cubic KNaO in F$\bar{4}$3m, No. 216 by MACE-MPA-0 (machine-learned potential) (remark: without LO-TO splitting) → maximum zone-center phonon frequency (no LO-TO splitting) 229 cm^-1
NiAs2 in C2/c by DFT (PBE) (remark: without LO-TO splitting) → maximum zone-center phonon frequency (no LO-TO splitting) 308 cm^-1
tetragonal AgGaS$_2$, +1% biaxial strain in the (001) plane by DFT (PBE) (remark: without LO-TO splitting) → maximum zone-center phonon frequency (no LO-TO splitting) 343 cm^-1 [measured: unstrained AgGaS2 (I-42d): highest zone-centre phonon = 368.3 cm⁻¹ (E(TO) mode)]
rhombohedral graphite (C), +1% biaxial strain in the (0001) plane by DFT-LDA (remark: without LO-TO splitting) → maximum zone-center phonon frequency (no LO-TO splitting) 1539 cm^-1 [measured: unstrained C (diamond, Fd-3m): highest zone-centre phonon = 1332 cm⁻¹ (single crystal, Raman)]
tetragonal Ag$_2$CoAl in P4/mmm, No. 123, at 4 GPa by PET-OMAD-S (machine-learned potential) (remark: without LO-TO splitting) → maximum zone-center phonon frequency (no LO-TO splitting) 295 cm^-1
wurtzite AlN, -1% biaxial strain in the (0001) plane by DFT (PBE) (remark: without LO-TO splitting) → maximum zone-center phonon frequency (no LO-TO splitting) 716 cm^-1 [measured: AlN (F-43m): highest zone-centre phonon = 646 cm⁻¹ (film, infrared spectroscopic ellipsometry)]
fluorite-type CoSi$_2$, -0.75% biaxial strain in the (111) plane by GFN1-xTB (tight binding) (remark: without LO-TO splitting) → maximum zone-center phonon frequency (no LO-TO splitting) 343 cm^-1
rhombohedral Al$_2$PSb in R3m, No. 160, -1.5% biaxial strain in the (10-10) plane, other dimensions held by PET-OMAD-S (machine-learned potential) (remark: without LO-TO splitting) → maximum zone-center phonon frequency (no LO-TO splitting) 427 cm^-1
Cu3TeS3Cl in R3m, -0.8% biaxial strain in the (0001) plane by SevenNet-0 (machine-learned potential) (remark: without LO-TO splitting) → maximum zone-center phonon frequency (no LO-TO splitting) 319 cm^-1 [measured: unstrained Cu3TeS3Cl (R3m): highest zone-centre phonon = 359 cm⁻¹ (powder, Raman)]
orthorhombic FeCoPt$_2$ in Pmmm, No. 47 by SevenNet-0 (machine-learned potential) (remark: without LO-TO splitting) → maximum zone-center phonon frequency (no LO-TO splitting) 174 cm^-1
α-LiBO$_2$, -2.25% uniaxial strain along [001] by DFT (PBEsol) (remark: without LO-TO splitting) → maximum zone-center phonon frequency (no LO-TO splitting) 1462 cm^-1
GeSi3O8 in Cmmm, +1% biaxial strain in the (001) plane, other dimensions held by DFT (PBEsol) (remark: without LO-TO splitting) → maximum zone-center phonon frequency (no LO-TO splitting) 874 cm^-1